Simulation summary

Within r²SCAN, Ni₂Pt₄GeSi₂ [Pm, #6] is found to have a unit-cell edge length a of 6.332 Å, a lattice parameter b of 3.565 Å and a c lattice constant of 6.346 Å.

Within r²SCAN, a Bi-on-Sn substitution in SnIrSe [P2₁/c, #14] (1 in 12) is found to have a unit-cell edge length a of 6.451 Å, a lattice parameter b of 6.379 Å, a c lattice constant of 6.486 Å, a doped-site bond distance d_avg, averaged over the 4 nearest neighbours of 2.725 Å and a change in average atomic volume of 0.710 %.

L12 SnNi₃ [Pm3̄m, #221] was studied in r²SCAN, where its unit-cell edge length a equals 3.692 Å. In the lab, it shows a = 3.734 Å (single crystal, single-crystal X-ray diffraction).

Within r²SCAN, Hf5TiC6 [P-3m1] is found to have a unit-cell edge length a of 3.250 Å and a c lattice constant of 15.89 Å.

Within r²SCAN, LaIrIn4 [Pmma] is found to have a unit-cell edge length a of 8.459 Å, a lattice parameter b of 4.465 Å and a c lattice constant of 7.497 Å.

Within PBEsol, a slab model of the (010) surface of Pt₂B (about 8 Å thick) is found to have a unit-cell edge length a of 3.261 Å, a lattice parameter b of 4.242 Å, a mean NN distance of 2.110 Å and a geometric thickness (center to center of the outermost atoms) of 7.118 Å.

Within r²SCAN, rock-salt ZrC [Fm-3m] is found to have a unit-cell edge length a of 4.711 Å. Experimentally, it has a = 4.7 Å.

A C-on-N substitution (next to 3 Al and 1 In) in Al₄In₃N₇ [Imm2, #44] (1 in 14) was studied in r²SCAN, where its unit-cell edge length a equals 3.283 Å, its lattice parameter b equals 23.45 Å, its c lattice constant equals 4.565 Å, its doped-site bond distance d_avg, averaged over the 4 nearest neighbours equals 2.034 Å and its change in average atomic volume equals 1.187 %.

Within PBEsol, CoIr [I4₁/amd, #141] is found to have a unit-cell edge length a of 3.618 Å and a c lattice constant of 7.414 Å.

A S-on-O substitution (5-fold site) in lanthanum ferrite [Imma, #74] (4.17% S) was studied in r²SCAN, where its unit-cell edge length a equals 5.515 Å, its lattice parameter b equals 7.975 Å, its c lattice constant equals 5.586 Å, its doped-site bond distance d_avg, averaged over the 2 nearest neighbours equals 2.207 Å and its change in average atomic volume equals 0.509 %.

CoRuP2 [P21/m] was studied in r²SCAN, where its unit-cell edge length a equals 5.194 Å, its lattice parameter b equals 3.329 Å, its c lattice constant equals 5.798 Å, its density ρ equals 7.352 g/cm^3, its mean NN distance equals 2.259 Å and its angle β between the conventional lattice vectors a and c equals 90.06 degrees.

Within r²SCAN, a F-on-O substitution (site 1 of 4) in Cr₂SrBa₂O₈ [R3m, #160] (1 in 16) is found to have a unit-cell edge length a of 5.711 Å, a c lattice constant of 20.94 Å, a mean shortest interatomic distance from the doping site of 1.895 Å and a change in average atomic volume of 0.991 %.

Within r²SCAN, Ca₈N₄Se [I4̄m2, #119] is found to have a unit-cell edge length a of 7.505 Å and a c lattice constant of 10.62 Å.

GeO2 [C2/m] was studied in HSE06, where its unit-cell edge length a equals 13.63 Å, its lattice parameter b equals 2.861 Å, its c lattice constant equals 4.503 Å, its density ρ equals 5.940 g/cm^3, its mean NN distance equals 1.881 Å and its angle β between the conventional lattice vectors a and c equals 92.48 degrees. In experiments on GeO2 (amorphous, vitreous), the density is 3.637 g/cm³ (298 K).

Within r²SCAN, In₄AuRh₅ [P4/mmm, #123] is found to have a unit-cell edge length a of 3.203 Å and a c lattice constant of 15.89 Å.

Within r²SCAN, a Nb-on-Zr substitution in GaZnTiZr [I4̄m2, #119] (1 in 8) is found to have a unit-cell edge length a of 4.156 Å, a c lattice constant of 7.758 Å, a doped-site bond distance d_avg, averaged over the 12 nearest neighbours of 2.830 Å and a change in average atomic volume of -0.980 %.

Within r²SCAN, Hf4C2SO [C2/m] is found to have a unit-cell edge length a of 5.748 Å, a lattice parameter b of 3.315 Å, a c lattice constant of 11.49 Å, a density ρ of 12.09 g/cm^3, a mean NN distance of 2.320 Å and an average nearest-neighbor distance around Hf (CN = 3) of 2.254 Å.

Ni₃Ge [I4/mmm, #139] was studied in r²SCAN, where its unit-cell edge length a equals 3.605 Å, its c lattice constant equals 6.796 Å, its density ρ equals 9.354 g/cm^3, its mean NN distance equals 2.477 Å and its smallest interatomic separation equals 2.477 Å.

Within PBEsol, a Na-on-Nb substitution in monoclinic gadolinium niobate (1 in 4) is found to have a unit-cell edge length a of 7.324 Å, a lattice parameter b of 11.07 Å, a c lattice constant of 5.244 Å, a doped-site bond distance d_avg, averaged over the 4 nearest neighbours of 2.330 Å and a change in average atomic volume of 1.087 %.

ZnAu₂Pt [I4̄m2, #119] was studied in r²SCAN, where its unit-cell edge length a equals 4.027 Å and its c lattice constant equals 7.874 Å.

A (100) film of PdAuSn6Sb2 (about 12 Å thick (on the ordered crystal's own axes)) was studied in PBEsol, where its unit-cell edge length a equals 6.381 Å, its lattice parameter b equals 6.522 Å, its mean NN distance equals 2.798 Å and its geometric thickness (center to center of the outermost atoms) equals 9.092 Å.

Ta2CS2 [C2/m] was studied in r²SCAN+D3(BJ), where its unit-cell edge length a equals 5.672 Å, its lattice parameter b equals 3.270 Å, its c lattice constant equals 8.759 Å, its density ρ equals 9.174 g/cm^3, its mean NN distance equals 2.327 Å and its average nearest-neighbor distance around S (CN = 3) equals 2.478 Å.

HgCu₂GeS₂Se₂ [Fmm2, #42] was studied in r²SCAN, where its unit-cell edge length a equals 7.968 Å, its lattice parameter b equals 8.006 Å, its c lattice constant equals 10.79 Å, its density ρ equals 6.004 g/cm^3, its mean NN distance equals 2.348 Å and its smallest interatomic separation equals 2.273 Å.

Within r²SCAN, a Te-on-As substitution (site 1 of 3) in Al₅NAs₃Sb [Cm, #8] (1 in 18) is found to have a unit-cell edge length a of 20.49 Å, a lattice parameter b of 3.920 Å, a c lattice constant of 5.423 Å, a doped-site bond distance d_avg, averaged over the 4 nearest neighbours of 2.665 Å and a change in average atomic volume of 1.073 %.

A vanadium-on-Mo substitution (site 1 of 2) in MoWS₃Se [Imm2, #44] (1 in 4) was studied in r²SCAN+D3(BJ), where its unit-cell edge length a equals 3.209 Å, its lattice parameter b equals 24.76 Å, its c lattice constant equals 5.551 Å, its doped-site bond distance d_avg, averaged over the 6 nearest neighbours equals 2.354 Å and its change in average atomic volume equals -1.210 %.

Cu₅Pt₂Ge [Pbam, #55] was studied in r²SCAN, where its unit-cell edge length a equals 5.292 Å, its lattice parameter b equals 10.55 Å and its c lattice constant equals 3.694 Å.

Within PBEsol, CoNbTi₂ [Cmmm, #65] is found to have a unit-cell edge length a of 4.242 Å, a lattice parameter b of 4.250 Å, a c lattice constant of 6.549 Å, a density ρ of 6.964 g/cm^3, a mean NN distance of 2.623 Å and an average nearest-neighbor distance around Co (CN = 8) of 2.565 Å.

Ir substituting for W in WRh3 [P63/mmc] (1 in 6) was studied in r²SCAN, where its unit-cell edge length a equals 5.463 Å, its c lattice constant equals 4.341 Å, its doped-site bond distance d_avg, averaged over the 12 nearest neighbours equals 2.712 Å and its change in average atomic volume equals -0.083 %.

Within r²SCAN+D3(BJ), a Bi-on-Pt substitution (site 1 of 2) in Pt₄TiSe₁₀ [P3̄m1, #164] (1 in 12) is found to have a unit-cell edge length a of 3.707 Å, a c lattice constant of 27.69 Å, a doped-site bond distance d_avg, averaged over the 6 nearest neighbours of 2.791 Å and a change in average atomic volume of 2.515 %.

Ag₅Pt₅Sr₂ [Pmmm, #47] was studied in r²SCAN, where its unit-cell edge length a equals 4.515 Å, its lattice parameter b equals 5.516 Å and its c lattice constant equals 9.545 Å.

Ti₄C₃Sb [C2/m, #12] was studied in r²SCAN, where its unit-cell edge length a equals 5.457 Å, its lattice parameter b equals 3.156 Å, its c lattice constant equals 11.87 Å, its density ρ equals 5.744 g/cm^3, its mean NN distance equals 2.221 Å and its average nearest-neighbor distance around Sb (CN = 6) equals 2.956 Å.

mercury sulfide [P4₂/mnm, #136] was studied in r²SCAN, where its unit-cell edge length a equals 7.199 Å, its c lattice constant equals 4.220 Å, its density ρ equals 7.065 g/cm^3, its mean NN distance equals 2.514 Å and its smallest interatomic separation equals 2.514 Å. In the lab, HgS (phase not stated) shows a density of 8.1 g/cm³ (given as specific gravity).